AlCo4InTi2 (space group P4/mmm, no. 123) | r²SCAN (remark: doubtful) | heat of formation: -0.35 eV/atom
TaHf6 (space group I4/mmm) | mBEEF | heat of formation: 0.13 eV/atom
Cd4S7Sn3 (space group Imm2, no. 44) | GAM (remark: doubtful: it includes the strain energy of another functional's geometry) | heat of formation: -0.29 eV/atom
HfMn2Ni9 (space group I4/mmm, no. 139), I4/mmm-ordered, unlike-pair fraction 67% | PET-OMat-S (machine-learned potential) | heat of formation: -0.23 eV/atom
C8H6O2 (space group P21/c) | r2SCAN+D3(BJ) | heat of formation: -0.17 eV/atom
C6MoTaW4 (space group P3m1, no. 156) | GGA-PBEsol | heat of formation: 0.43 eV/atom
Sr2IrAl2 (space group C2/m) | HSE | heat of formation: -0.44 eV/atom
ZnSiN2 (zinc silicon nitride) (space group P-6m2, no. 187) | DFT-LDA | heat of formation: -0.04 eV/atom
Au2CdS4Si (space group Pmn21, no. 31) | r²SCAN | heat of formation: -0.44 eV/atom
Ni2SbZr (space group P63/mmc, no. 194) | r²SCAN | heat of formation: -0.59 eV/atom
Bi4Sb2Se9 (space group Cm, no. 8) | rev-vdW-DF2 | heat of formation: -0.35 eV/atom
Pt2Se5Ta2Te3 (space group P3m1, no. 156) | DFT-LDA (remark: doubtful: it includes the strain energy of another functional's geometry) | heat of formation: -0.38 eV/atom
C4HfOZr7 (space group R3m, no. 160) | r²SCAN | heat of formation: -1.19 eV/atom
Cu2HfTe3 (space group P21/m, no. 11) | DFT-LDA (remark: doubtful: it includes the strain energy of another functional's geometry) | heat of formation: -0.35 eV/atom
GaLa2O6Sc (space group C2/m, no. 12) | r²SCAN | heat of formation: -3.40 eV/atom
CrAg2 (space group Cmcm) | r²SCAN (remark: not the ground state) | heat of formation: 0.25 eV/atom
CaO3Pt (space group P6322, no. 182) | GGA-PBEsol | heat of formation: -1.61 eV/atom
PSb3Zn2 (space group Cmc21, no. 36) | DFT-LDA (remark: doubtful: it includes the strain energy of another functional's geometry) | heat of formation: 0.11 eV/atom
Sc3Co4Zn (space group R-3m) | GGA-PBEsol | heat of formation: -0.28 eV/atom
F2HLi (space group R-3m, no. 166) | SevenNet-0 (machine-learned potential) | heat of formation: -2.30 eV/atom; vs experimental value: formation enthalpy -942.5 kJ/mol (298.15 K, National Bureau of Standards evaluation of thermochemical data)
C7H6N4S (space group P-1, no. 2) | r2SCAN+D3(BJ) | heat of formation: 0.08 eV/atom
CsOS2V2 (space group P4/mmm, no. 123) | r2SCAN+D3(BJ)-ATM | heat of formation: -1.83 eV/atom
LuNbSe4 (space group C2/c, no. 15) | SevenNet-0 (machine-learned potential) | heat of formation: -1.04 eV/atom
Ca4P2ClI (space group R-3m) | SCAN+rVV10 (remark: doubtful: it includes the strain energy of another functional's geometry) | heat of formation: -1.82 eV/atom
Al2Mg3O6 (space group R3m, no. 160) | HSE | heat of formation: -2.88 eV/atom
BaCrV2O8 (space group P-3m1) | GGA-PBEsol | heat of formation: -2.41 eV/atom
Mn3MoSe4 (space group P-43m, no. 215) | SOGGA (remark: doubtful) | heat of formation: -0.25 eV/atom
Cr2AlN (space group P63/mmc) | r²SCAN | heat of formation: -0.39 eV/atom
NbPdTa (space group P4/nmm, no. 129) | SevenNet-l3i5 (machine-learned potential) | heat of formation: -0.23 eV/atom
Ni7Ta (space group Fm-3m, no. 225) | SevenNet-0 (machine-learned potential) | heat of formation: -0.19 eV/atom
Cr2C (space group Pnnm) | PET-OMat-S (machine-learned potential) | heat of formation: -0.15 eV/atom
AlInMgSc (space group Pmmm, no. 47) | RPA@r2SCAN | heat of formation: -0.36 eV/atom